Pd2HfGe2 [I4/mmm]; mBEEF; cell volume per atom 16.4 A^3/atom
SrGe$_4$Se$_2$S$_3$ [Immm, No. 71]; DFT (PBEsol); softest optical mode frequency at q = 0 (negative if unstable) -113.6 cm-1
Zn$_2$AuBaSi [I4mm, No. 107]; DFT (r2SCAN); mean density of states in a window of roughly ±0.2 eV centred on E$_F$ 0.346 states/eV per atom; unscreened plasma energy averaged over polarisation directions 5.119 eV; basal-plane Drude plasma energy ħω_p 4.931 eV; c-axis Drude plasma frequency 5.476 eV; product of resistivity and electron mean free path, averaged over directions 15.10 10⁻¹⁶ Ω m²; resistivity–mean free path product in the basal plane 14.71 10⁻¹⁶ Ω m²
B19 AuTi [Pmma, No. 51], (100) in-plane biaxial strain of -2%; PET-OMat-S (machine-learned potential); softest optical mode frequency at q = 0 (negative if unstable) 70.52 cm-1
In$_3$Ni$_2$IrMg$_3$ [P$\bar{6}$2m, No. 189]; r2SCAN+rVV10; heat of formation -0.18 eV per atom
In$_4$TlCl$_2$Br$_3$ [C2/m, No. 12]; DFT (r2SCAN); heat of formation -0.89 eV per atom
K2RuBr6 [Fm-3m]; SevenNet-l3i5 (machine-learned potential); polycrystalline longitudinal sound velocity 2.154 km/s; v$_t$ (polycrystal) 1.067 km/s; Debye temperature from elastic wave velocities 111.7 K
ScYRb$_2$S$_4$ [P$\bar{3}$m1, No. 164]; PET-MAD-S 1.6 (machine-learned potential) (remark: without LO-TO splitting); top zone-centre optical mode 344 cm-1
Nb$_2$O$_5$ [C2/m, No. 12], +0.8% uniaxial deformation along [100]; SOGGA11 (remark: doubtful: it relaxed to a cell whose proportions differ from the given one's by over 8%; without LO-TO splitting); top zone-centre optical mode 942 cm-1; vs experiment: unstrained Nb2O5 (N, C2/m): highest zone-centre phonon = 995 cm⁻¹ (298 K)
WTa$_3$Si$_2$ [Fmm2, No. 42]; HSE12s; cell volume per atom 15.5 A^3/atom
BiSbSSe$_2$ [P3m1, No. 156]; evGW@r2SCAN; calculated E$_g$ (direct) 0.707 eV
GaZnPO [Pca2$_1$, No. 29]; hybrid DFT (HSE06); v$_t$ (polycrystal) 3.175 km/s; Debye temperature from elastic wave velocities 420.5 K
GaCuPdMg [F$\bar{4}$3m, No. 216]; BLYP (remark: without LO-TO splitting); top zone-centre optical mode 257 cm-1
ordered W$_{0.5}$Mo$_{0.5}$Ge$_{0.75}$Si$_{1.25}$ [P4mm, No. 99]; SevenNet-l3i5 (machine-learned potential); Hill-averaged shear modulus G$_H$ 93.88 GPa; VRH Young's modulus 246.4 GPa; C$_{11}$ 368.0 GPa; C$_{12}$ 156.6 GPa; C$_{13}$ 104.8 GPa; C$_{33}$ 511.8 GPa
L10 PdCu [P4/mmm]; DFT (r2SCAN); cell volume per atom 13.3 A^3/atom; vs experiment: PdCu (Pm-3m): volume = 13.34 Å³/atom (diffraction)
ordered Sn$_2$Te$_{0.5}$S$_{2.5}$ [Cm, No. 8]; rVV10; heat of formation -0.45 eV per atom
GaCuI$_4$ [I$\bar{4}$, No. 82], lattice parameters set to CuAlI$_4$ values; TPSSh; calculated E$_g$ (direct) 2.631 eV
PtCuPd$_4$Fe$_2$ [Cmmm, No. 65], under 16 GPa pressure; AM05; calculated band gap E$_g$ 0.00 eV
Ca3PdAg2 [P4/mmm]; DFT (PBEsol); C$_{44}$ 25.93 GPa; unscreened plasma energy averaged over polarisation directions 5.425 eV; basal-plane Drude plasma energy ħω_p 5.496 eV; c-axis Drude plasma frequency 5.279 eV; product of resistivity and electron mean free path, averaged over directions 12.63 10⁻¹⁶ Ω m²; resistivity–mean free path product in the basal plane 12.17 10⁻¹⁶ Ω m²
BiAlZnTe [R3m, No. 160], lattice parameters set to ZnAlSbTe values; hybrid DFT (HSE06); calculated band gap E$_g$ 1.23 eV
PtS$_2$Cl$_2$ [C2/m, No. 12], +1.6% uniaxial deformation along [010]; vdW-DF-cx; ΔE vs. the undeformed cell 1.645 meV per atom; axial stress under uniaxial loading (tensile positive) 1.591 GPa
W$_2$NbC$_2$N [Amm2, No. 38]; PBEsol+DMFT; maximum long-time d-shell magnetic moment in the paramagnetic phase 0.000 μB; maximum short-time (τ = 0) d-shell moment 1.631 μB; m*/m$_{band}$ 1.026
Ta2O5 [Cmmm]; HSE06+BSE; binding energy of the lowest zero-momentum exciton 0.504 eV; n at 589 nm including e–h interaction 2.374; vs experiment: Ta2O5 (phase not stated): refractive index = 2.24 (single crystal, at 514.5 nm)
Au$_2$RhSc [P4/mmm, No. 123], +1.5% uniaxial deformation along [110]; AM05; mean density of states in a window of roughly ±0.2 eV centred on E$_F$ 0.147 states/eV per atom; ΔE vs. the undeformed cell 1.548 meV per atom; axial stress under uniaxial loading (tensile positive) 2.093 GPa